Simulation summary

At the DFT-HSE06 level, NaCuHgGeSSe3 (P1) shows an atomic volume of 25 Å³/atom.
At the DFT-r2SCAN level, Sr2PdPtGe6 (Amm2) shows an atomic volume of 21 Å³/atom.
At the DFT-r2SCAN level, inverse perovskite Sr3PbO shows an atomic volume of 28 Å³/atom. In experiments on Sr3PbO (Pm-3m), the volume is 27.32 Å³/atom (diffraction).
At the DFT-PBEsol level, barium trisulfide (Aea2) (+2.4% uniaxial strain along [010]) shows an atomic volume of 27 Å³/atom. Experimentally, unstrained BaS3 (P21212) has a volume of 24.16 Å³/atom (diffraction).